With PBE+D3(BJ), we obtain for CdSnP₂ (No. 156) (+0.5% uniaxial strain along [11-20]) a density of states within about 0.2 eV of the Fermi energy of 0.138 states/eV per atom.

Calculations on wurtzite InN (P63mc) with PBE (remark: doubtful) yield a shear modulus (VRH average) of 52.25 GPa, a Hill Young's modulus E_H of 137.2 GPa, a single-crystal elastic constant C11 of 198.8 GPa, a single-crystal elastic constant C12 of 95.04 GPa, a single-crystal elastic constant C13 of 76.38 GPa and a single-crystal elastic constant C33 of 207.9 GPa. As measured, it has a C12 of 104 GPa (298 K). As measured, InN (P63mc) has a C11 of 225 GPa (film, grazing-incidence inelastic x-ray scattering), a C13 of 108 GPa (film, grazing-incidence inelastic x-ray scattering) and a C33 of 265 GPa (film, grazing-incidence inelastic x-ray scattering).

With PBE+D3(BJ), we obtain for TaWP₂Cl₂ (No. 187) a mass density of 7.951 g cm⁻³, a mean nearest-neighbour distance of 2.554 angstrom, a unit-cell edge length a of 2.998 angstrom, a unit cell dimension c of 13.35 angstrom and an average of the 6 shortest interatomic distances from the Ta site of 2.584 angstrom.

Calculations on Zn2SeTe (P-4m2) with PBE yield an electron band mass of 0.08 mₑ.

With r2SCAN+D3(BJ), we obtain for ZnGeN2 (P-6m2) (remark: doubtful) a density of states within about 0.2 eV of the Fermi energy of 0.309 states/eV per atom.

Calculations on GeSi₁₃ (No. 160) (+3.6% biaxial strain in the (0001) plane, other dimensions held) with Tersoff (force field) yield an energy difference ΔE with respect to the unstrained lattice of 36.01 meV/atom and an average in-plane stress (tensile positive) of 7.354 GPa.

With r2SCAN, we obtain for Y3Si2Br (P-3m1) (remark: doubtful: it includes the strain energy of another functional's geometry) a formation energy from the elements of -1.07 eV per atom.

Calculations on TiMoN₂ (No. 164) with PBEsol (remark: doubtful: the k-mesh, or the interpolation on it, may be too coarse) yield a density of states within about 0.2 eV of the Fermi energy of 0.269 states/eV per atom.

Calculations on Li₈WO₆ (No. 148) (+3% biaxial strain in the (0001) plane) with PBEsol yield an out-of-plane strain ε_⊥ for the (0001) orientation of -2.248 %.

Calculations on β-Sn₃N₄ (No. 176) with HSE06@PBE yield a theoretical energy band gap of 1.30 eV. Experimentally, Sn3N4 (γ, spinel, Fd-3m) has a band gap of 1.6 eV (direct, approximate).

Calculations on Mg3Zn2O5 (I4/mmm) with PBE yield a formation energy from the elements of -2.25 eV per atom.

With PBEsol, we obtain for CrMn₂Ni₃P₃ (No. 38) (-2% biaxial strain in the (010) plane) an atomic volume of 10.9 A^3/atom.

With PET-MAD-S 1.6 (machine-learned potential), we obtain for Ta₂Nb₅VN₈ (No. 156) a formation energy from the elements of -0.95 eV per atom.

Calculations on Pr₂O₃ (No. 164) (+1% uniaxial strain along [0001]) with HSE06 yield a largest single-site spin moment (m_max) of 1.892 μ_B.

With rev-vdW-DF2, we obtain for Sr2Sn2As3Cl3 (Cm) (-1.5% biaxial strain in the (100) plane) an energy difference ΔE with respect to the unstrained lattice of 2.041 meV/atom and an average in-plane stress (tensile positive) of -0.727 GPa.

With MACE-MPA-0 (machine-learned potential), we obtain for ordered W₀.₅Mo₀.₅O₃ (No. 103) (-0.8% biaxial strain in the (001) plane) a lowest Γ-point phonon frequency excluding acoustic modes (imaginary reported as negative) of -48.67 cm^-1.

With LAK, we obtain for IrRh (No. 47) (-1.5% uniaxial strain along [001]) a density of states within about 0.2 eV of the Fermi energy of 1.063 states/eV per atom.

With vdW-DF-C09, we obtain for AuO2F6 (P-1) (at 1.5 GPa) (remark: doubtful: the average over energy may be far from the value at the Fermi level itself, and can even change the other way) a density of states within about 0.2 eV of the Fermi energy of 0.882 states/eV per atom.

With r2SCAN, we obtain for Mn4Sn2O9F2 (C2/m) a largest single-site spin moment (m_max) of 3.020 μ_B.

Calculations on Si (No. 12) (+1.6% biaxial strain in the (001) plane, other dimensions held) with r2SCANh (remark: doubtful: the step to a band edge, which was taken from another method's bands, may not hold here) yield a theoretical min. direct gap of 1.032 eV. When unstrained Si (diamond, Fd-3m) is measured, the smallest direct gap is 3.4 eV (approximate).

With PBEsol, we obtain for CoFe (Cmmm) (-1% uniaxial strain along [001]) a lowest Γ-point phonon frequency excluding acoustic modes (imaginary reported as negative) of 161.3 cm^-1.

With PBEsol, we obtain for In (No. 194) an atomic volume of 25.6 A^3/atom. In experiments on In (I4/mmm), the volume is 25.49 Å³/atom (diffraction).

Calculations on Ru₂GeO (No. 187) with PBE (remark: doubtful: it includes the strain energy of another functional's geometry) yield a formation energy from the elements of 0.08 eV per atom.

Calculations on WNbV2O8 (Cmmm) with PET-OMat-S (machine-learned potential) (remark: doubtful: it relaxed to a cell whose proportions differ from the given one's by over 8%) yield a lowest Γ-point phonon frequency excluding acoustic modes (imaginary reported as negative) of 55.30 cm^-1.

Calculations on CsAu₃O₂ (No. 164) with vdW-DF-cx (remark: doubtful: it relaxed to a cell whose proportions differ from the given one's by over 8%) yield an atomic volume of 22.1 A^3/atom.

Calculations on a two-dimensional crystal of ScAsSe₂Te with PBE (remark: doubtful) yield a CBM depth below vacuum of 5.17 eV.

With HSE06@PBE, we obtain for GaAl₂PAs₂ (No. 156) a theoretical energy band gap of 1.93 eV.

Calculations on ordered Cd₀.₈Zn₀.₂Te (No. 8) with MACE-MPA-0 (machine-learned potential) yield an atomic volume of 35.2 A^3/atom.

With PBE, we obtain for tetragonal PbTiO3 (P4mm) (+1.5% uniaxial strain along [110]) (remark: doubtful) an electron band mass of 1.03 mₑ.

Calculations on NbN (Fm-3m) with PBEsol yield a formation energy from the elements of -1.20 eV per atom. Experiment gives NbN (phase not stated) a formation enthalpy of -235.1 kJ/mol (298 K).

With PBE, we obtain for CdMgSe2 (P3m1) (remark: without LO-TO splitting) a highest optical phonon frequency at Γ of 261 cm^-1.

With vdW-DF-C09, we obtain for Ca2NbPbO6 (P4/mmm) a density of states within about 0.2 eV of the Fermi energy of 0.088 states/eV per atom.